compound	space group	system	functional	remark	highest zone-center phonon frequency [cm⁻¹]	lab value
hafnium titanate	I-4m2	at 5 GPa	LDA	without LO-TO splitting	728	-
aluminum thiophosphate	P-42c	-	LDA	without LO-TO splitting	583	-
Co2PtCu	Cm	-	EAM (force field)	without LO-TO splitting	286	-
HfZr2Ta2N5	R-3m	-	PET-MAD-S 1.6 (machine-learned potential)	without LO-TO splitting	543	-
InGaBP3	Cm	-	MACE-MPA-0 (machine-learned potential)	without LO-TO splitting	527	-
anatase-type zirconia	-	-	PBEsol	without LO-TO splitting	614	ZrO2 (monoclinic, P21/c): highest zone-centre phonon 753 cm⁻¹ (powder, Raman spectroscopy)
LiPbGe	P6_3/mmc	-	PBEsol	without LO-TO splitting	291	-
Mg5Cu2O7	C2/m	-	SevenNet-0 (machine-learned potential)	without LO-TO splitting	484	-
rock-salt magnesium sulfide	-	(001) plane strained biaxially by +1%	PBEsol	without LO-TO splitting	259	unstrained MgS (Fm-3m): highest zone-centre phonon 240 cm⁻¹ (infrared spectroscopy)
Ni3Pt2Mn	P4/mmm	-	PET-OMat-S (machine-learned potential)	without LO-TO splitting	255	-
magnesium metasilicate	C2/m	+3% biaxial (100) strain at constant perpendicular cell length	MACE-MPA-0 (machine-learned potential)	without LO-TO splitting	949	unstrained MgSiO3 (R-3): highest zone-centre phonon 802 cm⁻¹ (powder, 293 K, Raman spectroscopy)
InPbAsI2	P-6m2	-	optB88-vdW	without LO-TO splitting	238	-
Mo2Se3Te	P3m1	+2.4% biaxial (0001) strain at constant perpendicular cell length	PBE+D3(BJ)	without LO-TO splitting	334	-
t-tellurium	-	-	PBE+D3(BJ)	without LO-TO splitting	127	highest zone-centre phonon 140 cm⁻¹ (trigonal, 300 K, Raman scattering)
LiPtAl2	Fm-3m	-	PBEsol	without LO-TO splitting	431	-
LaAu	Cmcm	at 1 GPa	SevenNet-l3i5 (machine-learned potential)	without LO-TO splitting	106	-
SrTiB4C4	P4/m	-	PET-OMAD-S (machine-learned potential)	without LO-TO splitting	1376	-
ZrW3Si8	Cm	-	SevenNet-l3i5 (machine-learned potential)	doubtful: it relaxed to a cell whose proportions differ from the given one's by over 8%; without LO-TO splitting	451	-
zinc-blende SiGe	F-43m	-	GFN1-xTB (tight binding)	without LO-TO splitting	332	Si0.5Ge0.5 (diamond-type random alloy, Fd-3m): highest zone-centre phonon 490 cm⁻¹ (film, 300 K, Raman scattering)
W3MoO12	P4	-3% biaxial strain in the (001) plane, other dimensions held	PET-OMAD-S (machine-learned potential)	without LO-TO splitting	1062	-
SnGe2SiO8	Pmmm	-	SevenNet-l3i5 (machine-learned potential)	without LO-TO splitting	874	-
CaGaGeH	P3m1	-	r2SCAN	without LO-TO splitting	1262	-
Y2ScInN4	R3m	-	SevenNet-l3i5 (machine-learned potential)	without LO-TO splitting	577	-
aluminum nitride	-	-	PBE	without LO-TO splitting	707	AlN (F-43m): highest zone-centre phonon 646 cm⁻¹ (film, infrared spectroscopic ellipsometry)